DFT results

With HSE06+D3(BJ), we obtain for a Na-for-Sr substitution (Na_Sr) in monoclinic Bi2SrO4 in C2/m, no. 12 (1 in every 4 substituted) a computed largest gap near E_F of 2.569 eV, a computed energy separation between the highest filled and lowest empty states of 1.012 eV, a net spin magnetisation per cell of 1 μ_B and a largest local magnetic moment (spin contribution) of 0.513 μ_B.
With HSE06, we obtain for the neutral N vacancy (V_N) in triclinic HgCdC4N4S4 in P1, no. 1 (calculated in a cell of 28 atoms) a computed largest gap near E_F of 1.442 eV, a computed energy separation between the highest filled and lowest empty states of 1.278 eV, a net spin magnetisation per cell of 1 μ_B and a largest local magnetic moment (spin contribution) of 0.290 μ_B. As measured, undoped HgCdC4N4S4 (I-4) has a band gap of 3.27 eV.
With HSE06, we obtain for neutral Li in an interstitial position (Li_i) in orthorhombic K6O2ClBr in Cmmm, no. 65 (calculated in a cell of 30 atoms) a computed largest gap near E_F of 1.948 eV and a computed energy separation between the highest filled and lowest empty states of 0.000 eV.
With r2SCAN+rVV10, we obtain for a neutral Zn-on-S antisite defect (Zn_S) in orthorhombic ZnCd3STe3 in Amm2, no. 38 (calculated in a cell of 32 atoms) a computed largest gap near E_F of 0.529 eV and a computed energy separation between the highest filled and lowest empty states of 0.529 eV.
Calculations on a Br-for-Te substitution (Br_Te) in orthorhombic TlMgKSiTe4 in I222, no. 23 (1 in every 16 substituted) with vdW-DF-C09 (remark: doubtful) yield a computed largest gap near E_F of 0.720 eV.
With HSE06, we obtain for an In-for-Ge substitution (In_Ge) (3-fold site) in monoclinic Hf2Ge3SiN8 in Cm, no. 8 (1 in every 6 substituted) a computed largest gap near E_F of 2.343 eV, a computed energy separation between the highest filled and lowest empty states of 0.000 eV, a net spin magnetisation per cell of 1 μ_B and a largest local magnetic moment (spin contribution) of 0.130 μ_B.
With MS0, we obtain for a Mo-for-Ta substitution (Mo_Ta) (site 2 of 2) in hexagonal Ta4SrO11 in P6322, no. 182 (1 in every 8 substituted) (remark: doubtful) a computed largest gap near E_F of 1.399 eV.
Calculations on Ga4AlP2Sb3 in R3m with HSE06 yield a computed largest gap near E_F of 0.233 eV and a computed energy separation between the highest filled and lowest empty states of 0.233 eV.
With HSE06, we obtain for orthorhombic silicon disulfide in Ibam, no. 72 a computed largest gap near E_F of 3.696 eV and a computed energy separation between the highest filled and lowest empty states of 3.696 eV.
With DSH, we obtain for a Pd-for-Hf substitution (Pd_Hf) in 1T-hafnium disulphide (1 in every 9 substituted) a computed largest gap near E_F of 1.747 eV and a computed energy separation between the highest filled and lowest empty states of 1.747 eV. When HfS2 (P-3m1) is measured, the band gap is 1.96 eV (n-type).
Calculations on the neutral O vacancy (V_O) (next to 1 Ge and 2 Hf) in monoclinic SnHf2GeO8 in P2/m, no. 10 (calculated in a cell of 24 atoms) with PBEsol yield a computed largest gap near E_F of 1.373 eV and a computed energy separation between the highest filled and lowest empty states of 1.373 eV.
Calculations on triclinic TlGeF2Br in P-1, no. 2 with DD-r2SCANH yield a computed largest gap near E_F of 4.988 eV and a computed energy separation between the highest filled and lowest empty states of 4.988 eV.